formula, space group, system, functional, remark, calculated bandgap [eV], measured
Cu₂ZnSiSSe₃, "Cm, #8", +0.8% biaxial strain in the (001) plane, HSE06, -, 1.7, -
bismuth vanadate (BiVO₄), "I4₁/a, #88", on the lattice of YVO4, HSE06, -, 3.1, -
L12 CrNi3, Pm-3m, +2% uniaxial strain along [001], PBEsol+DMFT, -, 0.0, -
Rb2PdCl4, P4/mmm, on the lattice of K2PdCl4, HSE06, -, 3.2, -
NiCu₂Si, "I4/mmm, #139", -, PBEsol+DMFT, -, 0.0, -
Mg₂Cd₃S₅, "Imm2, #44", "+2% biaxial strain in the (100) plane, other dimensions held", mTASK, -, 3.6, -
MnWV₄, "I4̄m2, #119", -, PBEsol, -, 0.0, -
wolframite-type nickel molybdate, "P2/c, #13", "+2% biaxial strain in the (010) plane, other dimensions held", optB88-vdW, not the ground state, 0.5, "unstrained NiMoO4 (P2/c): band gap 1.7 eV (polycrystal, 295 K, optical reflectance edge)"
V₂Te, "P4/nmm, #129", -, HSEsol, -, 0.0, -
ZrTi₂VGe₂, "P4mm, #99", -, HISS, -, 0.0, -
Hg4CdS3Se2, I4mm, -, PBEsol, -, 0.0, -
AlAsSiSe, P3m1, "+2% uniaxial strain along [11-20], other dimensions held", rSCAN, -, 1.2, -